{"formula": "NaTiTaSi₂O₈(SO₄)", "sg": "Cc", "xc": "HSE06 hybrid DFT", "theoretical energy band gap [eV]": 5.13}
{"formula": "MnCu₃Si₈P₁₂", "sg": "P1", "xc": "HSE06 hybrid DFT", "theoretical energy band gap [eV]": 0.00}
{"formula": "Ga₂GeSe", "sg": "I-42d", "xc": "HSE06 hybrid DFT", "theoretical energy band gap [eV]": 1.28}
{"formula": "TiSnO₄", "sg": "Cmmm", "xc": "HSE06 hybrid DFT", "theoretical energy band gap [eV]": 3.40}
{"formula": "γ-magnesium hydride", "xc": "HSE06 hybrid DFT", "theoretical energy band gap [eV]": 4.73}
{"formula": "Pb₂SiSe₄", "sg": "P2₁/c", "xc": "HSE06 hybrid DFT", "theoretical energy band gap [eV]": 2.19}
{"formula": "Bi4As2Te3", "sg": "P-3m1", "xc": "HSE06 hybrid DFT", "theoretical energy band gap [eV]": 0.31}
{"formula": "In₁₂Ta(PF₆)₁₁F₆", "sg": "P-3m1", "xc": "HSE06 hybrid DFT", "theoretical energy band gap [eV]": 5.34}
{"formula": "cubic lead hafnate", "sg": "Pm-3m", "lab value": "PbHfO3 (perovskite, Pbam): band gap 3.4 eV (optical measurement)", "xc": "HSE06 hybrid DFT", "theoretical energy band gap [eV]": 3.51}
{"formula": "AgPd₃S₄", "sg": "P4₂/m", "xc": "HSE06 hybrid DFT", "theoretical energy band gap [eV]": 0.00}
{"formula": "Sr₇Mg₁₆CdO₂₄", "sg": "Fmm2", "xc": "r2SCAN meta-GGA", "theoretical energy band gap [eV]": 3.13}
{"formula": "orthorhombic perovskite barium hafnium sulfide", "xc": "G0W0 with spin-orbit coupling", "theoretical energy band gap [eV]": 2.31}
{"formula": "naquite (iron monosilicide)", "lab value": "band gap 0.07 eV (cubic B20, single crystal, infrared reflectivity)", "xc": "r2SCANh", "theoretical energy band gap [eV]": 0.22}
{"formula": "Ba3In2O6", "sg": "I4/mmm", "lab value": "band gap 2.8 eV (tetragonal, powder)", "xc": "G0W0 with spin-orbit coupling", "theoretical energy band gap [eV]": 2.48}
{"formula": "Mg2PdAg", "sg": "P4/mmm", "xc": "r2SCAN meta-GGA", "theoretical energy band gap [eV]": 0.00}
{"formula": "Ge₄Se₉", "sg": "Pca2₁", "xc": "an optimally tuned hybrid with spin-orbit coupling", "theoretical energy band gap [eV]": 2.86}